DFT results

Mg₂BrI₃ (No. 6), +3% axial strain in the [010] direction by HSE06+D3 => cell length a 6.926 Å, cell parameter along the b axis 4.207 Å, unit cell dimension c 6.988 Å, mass per unit volume 4.153 g/cm³, ⟨d_NN⟩ 2.791 Å, minimum distance from Mg to its nearest neighbors 2.676 Å
beta-arsenic telluride (No. 166), +0.8% biaxial strain parallel to (0001) by PET-OMAD-S+D3(BJ) (machine-learned potential) => strain energy E_s 0.631 meV/atom, half-trace of the in-plane stress tensor (compression negative) 0.453 GPa
Pt₄Al (No. 87) by PET-OMat-S (machine-learned potential) => max. Γ phonon freq. (computed cell) 242.9 1/cm
Y₄Cu₃Ir (No. 229) by PET-OMAD-S (machine-learned potential) => E_form -0.39 eV atom⁻¹
SnSi7Ge2 (Cm) by HSE06 => E_form 0.06 eV atom⁻¹
CdSnPAs (No. 24), -1% biaxial strain parallel to (100) by PBEsol => strain energy E_s 1.256 meV/atom, half-trace of the in-plane stress tensor (compression negative) -0.768 GPa
Nb₂Ge (No. 129) by r²SCAN => density of states N(E) averaged over approximately E_F ± 0.2 eV 0.510 states/eV per atom, intraband plasma frequency ω_p (isotropic average) 4.428 eV, intraband plasma frequency ω_p (E ∥ ab) 4.771 eV, intraband plasma energy for polarisation parallel to the c axis 3.645 eV, directionally averaged resistivity–mean free path product 13.57 10⁻¹⁶ Ω m², ρ_0λ within the basal plane 12.41 10⁻¹⁶ Ω m²
In₅P₃As₂ (No. 119) by GFN1-xTB (tight binding) => stiffness matrix element C44 24.61 GPa, Poisson's ratio (Voigt–Reuss–Hill average) 0.353, Vickers hardness (empirical model) 3.034 GPa, longitudinal sound speed in the polycrystalline material 4.204 km/s, polycrystalline transverse sound velocity 2.004 km/s, Debye temperature from elastic constants 223.4 K
tin(IV) bromide (No. 215), same cell size and shape as SnCl₄ by MS2 => calculated energy band gap 2.37 eV
In4P2AsSb (P3m1), at 4 GPa by GFN1-xTB (tight binding) => volume 27.0 A^3/atom
Nb₃Co₂Cu (No. 164), -2% axial strain in the [11-20] direction by MACE-MPA-0 (machine-learned potential) (remark: without LO-TO splitting) => highest phonon wavenumber at q = 0 (without LO–TO splitting) 259 1/cm
In₃Ga₃As₂Sb₄ (No. 25) by PET-OMAD-S (machine-learned potential) => volume 29.4 A^3/atom
Al₃InNP₃ (No. 8) by PET-OMat-S (machine-learned potential) => max. Γ phonon freq. (computed cell) 662.9 1/cm, ΔE_mix vs. Cm In₄NP₃ and Cm Al₄NP₃ -31.21 meV/atom
Al₄Ga₄P₃As₄Sb (No. 6) by r²SCAN => hole effective mass (harmonic mean over directions) 0.259 m_e, max. Γ phonon freq. (computed cell) 437.9 1/cm, ΔE_mix vs. Pm Ga₈P₃As₄Sb and Pm Al₈P₃As₄Sb 3.935 meV/atom
In₃GaSe₃S (No. 8), +1.5% axial strain in the [001] direction by HSE06+D3(BJ) => frequency of the lowest Γ-point optical mode (negative values denote imaginary frequencies) 45.03 1/cm
Ca2C4N4Se3S (P1) by HSE06 => E_form -0.32 eV atom⁻¹
BaRhCoP₂ (No. 119), same cell size and shape as BaRhCoAs₂ by PBEsol => frequency of the lowest Γ-point optical mode (negative values denote imaginary frequencies) 70.64 1/cm
Ca₂MgO₃ (No. 71), at a pressure of 1.5 GPa by PBEsol => volume 12.1 A^3/atom
lithium aluminum selenide (No. 122) by evGW0@r2SCAN => calculated minimum direct energy gap 4.759 eV; vs measured: LiAlSe2 (Pna21): band gap = 3.6 eV (powder, optical band gap)
Sc₃AlC (No. 194), same cell size and shape as Sc₃AlO by WC => density of states N(E) averaged over approximately E_F ± 0.2 eV 0.357 states/eV per atom
PdSnF₆ (No. 166) by r²SCAN => calculated minimum direct energy gap 1.487 eV
Ba₂Cd₂P₂O (No. 139), same cell size and shape as Ba₂Sr₂P₂O by PBEsol => frequency of the lowest Γ-point optical mode (negative values denote imaginary frequencies) -60.99 1/cm
SnGe₇ (No. 121) by PBEsol => mass per unit volume 6.673 g/cm³, ⟨d_NN⟩ 2.649 Å, cell length a 7.338 Å, mean Sn–neighbor distance (6 nearest neighbors) 2.855 Å, mean Ge–neighbor distance (6 nearest neighbors) 2.753 Å
MgTaPt₂ (No. 25) by LDA => density of states N(E) averaged over approximately E_F ± 0.2 eV 0.537 states/eV per atom, Fermi-surface average of v_F 5.261 10⁵ m/s
Rb₂CrF₅ (No. 123), (001)-plane biaxial strain: +4.5%, cell clamped out of plane by PET-OMat-S+D3(BJ) (machine-learned potential) => max. Γ phonon freq. (computed cell) 584.8 1/cm, strain energy E_s 10.07 meV/atom, half-trace of the in-plane stress tensor (compression negative) 1.684 GPa
Bi₂Sb₄O₈Te (No. 2) by PBEsol (remark: without LO-TO splitting) => highest phonon wavenumber at q = 0 (without LO–TO splitting) 656 1/cm
La₃Bi₆SbAs₂ (No. 12), -1% biaxial strain parallel to (010) by PET-OMat-S (machine-learned potential) (remark: doubtful: it relaxed to a cell whose proportions differ from the given one's by over 8%) => frequency of the lowest Γ-point optical mode (negative values denote imaginary frequencies) 17.20 1/cm
silver zinc tin sulfide (No. 82) by SevenNet-l3i5 (machine-learned potential) => volume 23.7 A^3/atom
RhAg₂CuAl₄ (No. 156) by SevenNet-0 (machine-learned potential) => E_form -0.33 eV atom⁻¹
TiSn₂S₃Se₃ (No. 156), same cell size and shape as ZrSn₂S₃Se₃ by rVV10 => frequency of the lowest Γ-point optical mode (negative values denote imaginary frequencies) -52.61 1/cm
HgPbF6 (R-3), on the lattice of HgSnF6 by HSE06 => frequency of the lowest Γ-point optical mode (negative values denote imaginary frequencies) 79.88 1/cm
rutile TiO2 (P42/mnm) by vdW-DF-cx => E_form -3.40 eV atom⁻¹; vs measured: formation enthalpy = -944 kJ/mol, or -3.261 eV/atom (rutile, 298 K)